Computed values

vdW-DF2 gives hexagonal Sc₃TiO₂ in P6₃/mmc (under 6 GPa) a calculated band gap of 0.00 eV.
PBEsol+D3(BJ) gives tetragonal Sr₃Al₂O₆ in I4/mmm (-1.2% isotropic strain within the (100) plane) a calculated band gap of 2.03 eV. When unstrained Sr3Al2O6 (Pa-3) is measured, the band gap is 6.3 eV.
HSE06+D3 gives tetragonal CS₂ in P4₂/mnm (under 4 GPa) a calculated band gap of 2.93 eV.
HSE06 gives cubic Na₃AuTe₂ in I4₁32 (uniaxial strain ε = +3.6% along [111]) a calculated band gap of 2.87 eV.
HSE06 predicts that orthorhombic Li₃NpO₄ in Fmmm (remark: doubtful) has a calculated band gap of 0.00 eV.
HSEsol predicts that kesterite Cu2ZnSnSe4 in I-4 (+4.5% shear strain between [100] and [001]) has a calculated band gap of 0.60 eV. As measured, unstrained Cu2ZnSnSe4 (kesterite, I-4) has a band gap of 1.0 eV (approximate value).
GLLB-SC predicts that tetragonal Rb₂ZnSnTe₄ in I4̄2m has a calculated band gap of 1.68 eV.
HSE12s predicts that rhombohedral LaAlO₃ ([0001], [112̄0] shear strain component = +1.5%) has a calculated band gap of 5.32 eV. Experiment gives unstrained LaAlO3 (R-3c) a band gap of 5.6 eV (single crystal, optical measurement).
r2SCAN gives tetragonal Sc₄ZrN₅ in I4/m a calculated band gap of 0.00 eV.
B1WC predicts that triclinic PdPtSe₂O₆ in P1̄ (uniaxial strain ∥ [001]: -3%, transverse dimensions constant) has a calculated band gap of 2.33 eV.
LAK predicts that orthorhombic Ni₄Ru₃Al in Pmmm (+1.5% isotropic strain within the (001) plane) has a calculated band gap of 0.00 eV.
r2SCAN gives monoclinic Cu₂HfTe₃ in P2₁/m (remark: doubtful: the gap is so narrow that the bands may be crossed or inverted) a calculated band gap of 0.11 eV.